Simulation summary

BEEF-vdW predicts that Pb3S4Te2Zn3 (space group P3m1) has a heat of formation of -0.48 eV/atom.

SevenNet-0 (machine-learned potential) predicts that TaCo3 (space group P63/mmc) has a heat of formation of -0.26 eV/atom.

hybrid DFT (HSE06) gives AuLa (space group Pnma) (remark: doubtful: it includes the strain energy of another functional's geometry) a heat of formation of -0.84 eV/atom.

DFT (r2SCAN) predicts that CdMgS2Se4Zn4 (space group P1) has a heat of formation of -0.97 eV/atom.

DFT-PBEsol gives CaLa2IrO6 (space group R-3) a heat of formation of -2.59 eV/atom.

DFT (r2SCAN) gives FeNbNi2 (space group P4/mmm) a heat of formation of 0.01 eV/atom.

Measurements on BiSeI (Pnma) find a formation enthalpy of -103 kJ/mol (at 298 K, by electromotive force measurements). r2SCAN+D3(BJ) gives bismuth selenoiodide (space group P2_1/m) a heat of formation of -0.61 eV/atom.

MACE-MPA-0 (machine-learned potential) gives NpSb (space group Fm-3m) a heat of formation of -0.21 eV/atom.

MS0 gives Ni3V2 (space group I4/mmm) (remark: doubtful: it includes the strain energy of another functional's geometry) a heat of formation of -0.18 eV/atom.

DFT (r2SCAN) predicts that GePb4S4Se (space group R3m) has a heat of formation of -0.55 eV/atom.

DFT-PBEsol gives AgAlGeO4 (space group I-4) a heat of formation of -1.79 eV/atom.

rSCAN predicts that HgMg2O3 (space group P2/m) (remark: doubtful: it includes the strain energy of another functional's geometry) has a heat of formation of -1.94 eV/atom.

DFT-PBEsol predicts that CoIrSi2Ta2 (space group P-4m2) has a heat of formation of -0.69 eV/atom.

DFT (r2SCAN) predicts that Cu3Mo (space group Fm-3m) has a heat of formation of 0.37 eV/atom.

DFT (r2SCAN) predicts that MnPd6Sc (space group P4/mmm) has a heat of formation of -0.62 eV/atom.

DFT-PBEsol gives BIn2NP2 (space group Cm) a heat of formation of -0.10 eV/atom.

rMS-RPBEl predicts that AgCu3Hf4Mg4Zn4 (space group P-43m) (remark: doubtful: it includes the strain energy of another functional's geometry) has a heat of formation of -0.15 eV/atom.

DFT (r2SCAN) gives cadmium tellurate (space group Pmn2_1) (remark: doubtful: it includes the strain energy of another functional's geometry) a heat of formation of -1.05 eV/atom.

DFT (r2SCAN) gives BaBi2Ge (space group Cmcm) a heat of formation of -0.38 eV/atom.

hybrid DFT (HSE06) predicts that copper antimony ditelluride (space group Amm2) (remark: doubtful: it includes the strain energy of another functional's geometry) has a heat of formation of 0.02 eV/atom.

hybrid DFT (HSE06) predicts that Ag2Ba2SeTe2 (space group C2/m) has a heat of formation of -1.28 eV/atom.

DFT (r2SCAN) gives BrCoTe (space group P3m1) (remark: doubtful: it includes the strain energy of another functional's geometry) a heat of formation of -0.37 eV/atom.

MS-PBEl predicts that Rb4HfO4 (space group I-42m) (remark: doubtful: it includes the strain energy of another functional's geometry) has a heat of formation of -1.93 eV/atom.

hybrid DFT (HSE06) predicts that Cl5Cs2MoO (space group I4mm) has a heat of formation of -1.72 eV/atom.

DFT (LDA) predicts that CaAgGa3 (space group I-4m2) has a heat of formation of -0.42 eV/atom.

DFT-PBEsol predicts that BePbSe3Sn (space group P2_1/m) has a heat of formation of -0.49 eV/atom.

mBEEF gives MgNiSc2 (space group P4/mmm) a heat of formation of -0.29 eV/atom.

PET-OMat-S (machine-learned potential) gives CuHfTi2 (space group P4/mmm) a heat of formation of -0.04 eV/atom.

vdW-DF gives Ge2Si3Sn2 (space group R3m) (remark: doubtful: it includes the strain energy of another functional's geometry) a heat of formation of 0.16 eV/atom.

rev-vdW-DF2 predicts that C2GeO4 (space group C2/c) has a heat of formation of -1.21 eV/atom.

DFT-PBEsol predicts that Mg4Cd4Te3SSe4 (space group P1) has a heat of formation of -0.71 eV/atom.

When MnSe2 (Pa-3) is measured, the formation enthalpy is -180.5 kJ/mol (298 K). r2SCAN+rVV10 gives manganese diselenide (space group R-3m) (remark: doubtful: it includes the strain energy of another functional's geometry) a heat of formation of -0.67 eV/atom.